First-principles data

vdW-DF2 predicts that monoclinic SiPS3 (No. 7) has an electron effective mass of 0.74 m_e.
r2SCAN gives cubic CdGa2S4 (No. 227) (+2.4% uniaxial strain along [001]) an electron effective mass of 0.46 m_e. Experiment gives unstrained CdGa2S4 (I-4) an electron mass of 0.19 m_e (single crystal, in the basal plane, 10 K, analysis of measured exciton spectra).
r2SCAN gives monoclinic In3AlB2N6 (No. 8) (on the lattice of Ga3AlB2N6) an electron effective mass of 0.40 m_e.
PBEsol gives cubic KGeI3 (remark: doubtful: the gap is so narrow that the bands may be inverted) an electron effective mass of 0.05 m_e.
LDA gives MgSnZn2O4 (Cm) (+1.5% uniaxial strain along [001]) an electron effective mass of 0.22 m_e.
r2SCAN+rVV10 gives orthorhombic Pb3Zr2TiO9 (No. 38) (-4.5% biaxial strain in the (100) plane, other dimensions held) (remark: doubtful) an electron effective mass of 0.30 m_e.
LAK gives orthorhombic P2Se5 (No. 43) an electron effective mass of 0.53 m_e.
GFN1-xTB (tight binding) gives orthorhombic GeSi5 (No. 51) (-2.4% uniaxial strain along [010]) (remark: doubtful: the gap is so narrow that the bands may be inverted) an electron effective mass of 0.35 m_e.
PBE+D2 gives hexagonal In2PI (No. 187) (at 2 GPa) (remark: doubtful: the gap is so narrow that the bands may be inverted) an electron effective mass of 1.41 m_e.
r2SCAN+rVV10 gives As3N5 (Imm2) (-1.2% biaxial strain in the (100) plane) an electron effective mass of 0.25 m_e.
PBE gives Al2AsSb (R3m) an electron effective mass of 0.09 m_e.
PBE gives orthorhombic WMoTe4 (No. 59) (+1.5% uniaxial strain along [001]) (remark: doubtful) an electron effective mass of 0.63 m_e.
SCAN gives trigonal Pb4Nb2O9 (No. 164) (at 8 GPa) an electron effective mass of 0.57 m_e.
PBE gives Be3MgS2Te2 (R3m) (remark: doubtful) an electron effective mass of 0.42 m_e.
PBEsol+D3(BJ) gives GeO2 (C2/c) (+0.5% biaxial strain in the (001) plane) an electron effective mass of 0.55 m_e.
r2SCAN predicts that GeSi2O6 (C222) has an electron effective mass of 0.54 m_e.
r2SCAN+rVV10 predicts that tetragonal PbTi2SnO6 (No. 123) (remark: doubtful) has an electron effective mass of 0.69 m_e.
PBEsol gives ScCdInO4 (R3m) (-3% biaxial strain in the (11-20) plane, other dimensions held) an electron effective mass of 0.29 m_e.
PBEsol gives La3SiI5 (P-1) (remark: doubtful) an electron effective mass of 0.93 m_e.
RPBE predicts that monoclinic In5AlP6 (No. 8) (-1.5% uniaxial strain along [001]) has an electron effective mass of 0.09 m_e.
PBE+D3(BJ) predicts that trigonal Ga2TeSe (No. 156) has an electron effective mass of 0.08 m_e.
SCAN gives orthorhombic YScAlN3 (No. 44) (at 12 GPa) (remark: doubtful) an electron effective mass of 0.30 m_e.
PW91 predicts that trigonal SnSiC2 (No. 156) has an electron effective mass of 0.40 m_e.
PBE gives cubic RbKCd2F6 (No. 225) an electron effective mass of 0.44 m_e.
PBE gives trigonal MgZn2SeTe2 (No. 156) an electron effective mass of 0.10 m_e.
r2SCAN predicts that monoclinic Ga5InN6 (No. 10) has an electron effective mass of 0.22 m_e.
PBE+D3(BJ) gives hexagonal Mo2SSe3 (No. 187) (-1% biaxial strain in the (0001) plane) an electron effective mass of 0.62 m_e.
PBE gives thortveitite-type Mg2As2O7 (C2/m) an electron effective mass of 0.40 m_e.
PBE+D3 predicts that GaAlSb2 (P3m1) (-0.75% uniaxial strain along [11-20]) has an electron effective mass of 0.05 m_e.
r2SCAN+rVV10 gives monoclinic YAl2BN4 (No. 8) (at 6 GPa) an electron effective mass of 0.88 m_e.
PBEsol gives hexagonal Sc2NF2Br (No. 187) an electron effective mass of 3.61 m_e.
PBE predicts that trigonal CdHgZn2Se4 (No. 156) (on the lattice of CdHgZn2S4) has an electron effective mass of 0.07 m_e.